Simulation summary

crystal  space group  case  expt.  theory  result
Mg2Cd4S3Te3  P3m1, #156  -  -  PET-OMat-S (machine-learned potential)  bulk modulus K 42 GPa
galena (PbS)  -  -  a = 5.92 Å (galena), density 7.5 g/cm³ (cubic)  PBE  lattice parameter a 5.999 Å; crystallographic density Dx 7.360 g/cc; mean nearest-neighbour (NN) spacing 3.000 Å
NaCuCl2  P4/mmm, #123  -  -  AM05  calculated smallest direct gap 1.392 eV
ordered TaSi0.5Ge1.5  Amm2, #38  same cell size and shape as W2SiGe3  unstrained TaSi0.5Ge1.5 (alloy): band gap 0 eV (metallic, no gap)  PBE+SOC  calculated VBM–CBM gap 0.00 eV
AgBiS2  R-3m, #166  -  AgBiS2 (P-3m1): volume 22.79 Å³/atom (diffraction)  PBE  average volume per atom 22.6 Å3/atom
Au3AgSn4  Pmma  on the lattice of Au3CuSn4  -  PBEsol  mean nearest-neighbour (NN) spacing 2.770 Å; avg. NN distance at the Ag site (8 neighbors) 2.793 Å
BaZrS3  P3m1, #156  -  -  PBEsol  harmonic mean of the directional hole effective masses 0.891 m0
bcc V  -  -  -  PBE  DOS within ~0.2 eV of EF 1.705 states/eV per atom; avg. Fermi velocity vF 4.089 10⁵ m/s
ordered Si0.25Ge1.75Mo  Pm, #6  +1.5% biaxial strain parallel to (001)  -  r2SCAN  average volume per atom 15.9 Å3/atom
ordered Ge0.8Si0.2  C2/m, #12  -  Ge0.8Si0.2 (hexagonal (lonsdaleite, 2H) random alloy, P63/mmc): band gap 0.57 eV (nanostructure, 4 K, photoluminescence)  LDA  calculated smallest direct gap 0.821 eV
Hg-1223 (HgBa2Ca2Cu3O8)  -  +1.5% biaxial strain in (100), no Poisson relaxation  -  PBEsol  mean nearest-neighbour (NN) spacing 2.111 Å; minimum first-shell distance around Ba 2.732 Å; longest Ba bond length in the first coordination shell 2.916 Å
CuScO2  P4/mmm, #123  -  -  PBEsol  crystallographic density Dx 5.701 g/cc; mean nearest-neighbour (NN) spacing 2.023 Å; lattice parameter a 3.814 Å; unit-cell parameter c 2.814 Å
rutile TiO2  P42/mnm, #136  -  volume 10.40 Å³/atom (diffraction)  rigid-ion Morse (force field)  average volume per atom 10.5 Å3/atom
V2Co3Cu3  C2/m  -  -  PET-OMat-S (machine-learned potential)  polycrystalline shear modulus in the Voigt-Reuss-Hill approximation 77.92 GPa; Young's modulus E in the Hill approximation 204.9 GPa; νH 0.315; aggregate compressional wave velocity VP 5.844 km s⁻¹; transverse acoustic velocity vT in polycrystalline form 3.037 km s⁻¹; Debye temperature (elastic) 447.9 K
TaCu  R-3m  -  -  LAK  DOS within ~0.2 eV of EF 0.664 states/eV per atom; avg. Fermi velocity vF 5.849 10⁵ m/s
LiCdPO4  I-4, #82  +1.6% biaxial strain parallel to (110)  -  GW (G0W0@PBE)  calculated smallest direct gap 6.016 eV